Tl₂CdGeS₄ in I-42m, no. 121 by hybrid DFT (HSE06) -> calculated band gap 1.62 eV
NiSi in Pmmn, no. 59 by DFT (r2SCAN) -> bulk modulus 186 GPa [measured: bulk modulus 162 GPa (powder, 300 K, diamond anvil cell XRD to 44 GPa)]
ordered ScIn₀.₇₅Al₀.₂₅ in P4/mmm, no. 123, wavelength: 1064, thickness: 10 by r2SCAN, for the best-conducting or the mean polarisation (remark: above a zero of ε1 at 1.35 eV that is too damped to count) -> energy of the lowest plasmon for the best-conducting or the mean polarisation 13.69 eV
Cu2SiS3 in Cmc21 by DD-r2SCANH with spin-orbit coupling -> calculated band gap 2.39 eV [measured: Cu2SiS3 (Cc): band gap 2.56 eV (powder)]
L21 ScNi₂Al by r2SCAN+rVV10 -> width of the hyperbolic range of photon energy 0.00 eV, chroma C* 2, lightness L* 70, redness a* -1, yellowness b* 0.0, least plasma energy over polarisations 5.42 eV
ZrNb₂C₂ in R-3m, no. 166 by DFT (r2SCAN) -> bulk modulus 227 GPa
V₅GaC₂ in Immm, no. 71 by DFT (r2SCAN) -> volume 11.3 Å³ per atom
Li₄OsH₆ in R-3c, no. 167 by Boltzmann equation in r2SCAN -> share of the lattice thermal conductivity that is tunnelling between modes at 300 K by the Boltzmann equation in r2SCAN 9.45 %, ratio of the best direction's lattice thermal conductivity to the worst's at 300 K by the Boltzmann equation in r2SCAN 1.44, lattice thermal conductivity in its worst direction at 300 K by the Boltzmann equation in r2SCAN 3.69 W/(m K), mean width of the phonons, as a share of their frequency, at 300 K by the Boltzmann equation in r2SCAN 5.96 %, mean lattice thermal conductivity in r2SCAN at 300 K 4.23 W/(m K)
Ba5Cr5O14 in P-3m1, (10-12) surface by DFT (r2SCAN) -> surface energy 0.87 J/m²
Ga2Ti2O7 in P-1 by hybrid DFT (HSE06) -> calculated least direct gap 4.47 eV
Y₄RuIn₃ in Im-3m, no. 229 by DFT (r2SCAN) -> shear modulus 37 GPa, Young's modulus 96 GPa
Mn₄FeGa in Amm2, no. 38 by DFT (r2SCAN) -> volume 13.4 Å³ per atom
Li₂CdGe in Fm-3m, no. 225 by r2SCAN+rVV10 -> net moment 0.00 μB per atom
Mg₃Ga₂Se₆ in R3, no. 146 by MPB, on r2SCAN+rVV10 with the gap of HSE06 -> shortest wavelength at which a waveguide's dispersion is anomalous 812 nm
Y₄Zr₃O₁₂ in P-1, no. 2 by hybrid DFT (HSE06) -> lattice thermal conductivity in its best direction at 300 K by the Boltzmann equation in HSE06 3.52 W/(m K)
beta-KSiH₃ in Pnma, no. 62 by derived from the Bethe-Salpeter equation (on r2SCAN's bands, from G0W0's gap), with any spin-orbit correction -> photon energy of the first bright exciton, with its try's spin-orbit shift 3.65 eV
Mg₃In₂Se₆ in R-3m, no. 166, temperature: 300 by Boltzmann equation in r2SCAN+rVV10 -> mean lattice thermal conductivity at 300 K by the Boltzmann equation in r2SCAN 3.23 W/(m K), mean width of the phonons, as a share of their frequency, at 300 K by the Boltzmann equation in r2SCAN 3.64 %, share of the lattice thermal conductivity that is tunnelling between modes at 300 K by the Boltzmann equation in r2SCAN 6.55 %
Ag₂SbTe₃ in Immm, no. 71 by r2SCAN+rVV10 -> net moment 0.00 μB per atom
BaBi2O4 in C2/m by hybrid DFT (HSE06) -> least vertical distance from the electrons' band to the next, near its edge, in HSE06, up to 5 eV 0.43 eV, mean electron mass within the layers in HSE06 0.346 mₑ
NaScTe₂ in R-3m, no. 166 by full matrix elements in PBEsol, on HSE06's bands -> electron mobility from full matrix elements 50 cm²/(V s)
pyrochlore FeF₃ by r2SCAN+U -> shear modulus 38 GPa, Young's modulus 95 GPa
ordered Mg₀.₅Zn₀.₅O in I-42d, no. 122 by DFT (r2SCAN) -> net moment 0.00 μB per atom
SrBiFeTiO₆ in R3, no. 146, temperature: 300 by Boltzmann equation in the hybrid HSE06 -> mean width of the phonons, as a share of their frequency, at 300 K by the Boltzmann equation in HSE06 4.09 %, share of the lattice thermal conductivity that is tunnelling between modes at 300 K by the Boltzmann equation in HSE06 21.23 %
Hf₂AlN MAX phase by r2SCAN+rVV10 -> free path beyond which half of the heat is carried at 300 K by the Boltzmann equation in r2SCAN 78.9 nm, share of the heat-carrying phonons' scattering that is by four-phonon collisions at 300 K by the Boltzmann equation in r2SCAN 6.8 %